Calculated properties

AlB3N4 (P-4m2) | DFT-r2SCAN | volume 6.9 Å³ per atom
ordered Si0.1Ge0.9 (R3m) | MACE-MPA-0 (machine-learned potential) | volume 23.0 Å³ per atom
rock-salt sodium hydride | DFT-r2SCAN | volume 13.7 Å³ per atom [measured: volume = 14.53 Å³/atom (diffraction)]
lautite (CuAsS) | DFT (LDA) | volume 18.5 Å³ per atom [measured: volume = 19.37 Å³/atom (diffraction)]
TaGeSi (Fdd2) | optB88-vdW | volume 16.0 Å³ per atom
Ti2CSi (R-3m), (0001)-plane biaxial strain: -1.6% | SevenNet-l3i5 (machine-learned potential) | volume 12.7 Å³ per atom
Ta2NbGe3Si3 (C2), uniaxial [100] strain of +1.5% | DFT-PBEsol | volume 15.2 Å³ per atom
6H-silicon carbide (P6_3mc), (0001)-plane biaxial strain: -1% | MACE-MPA-0 (machine-learned potential) | volume 10.4 Å³ per atom [measured: unstrained SiC (6-layer polytype, P63mc): volume = 10.36 Å³/atom (diffraction)]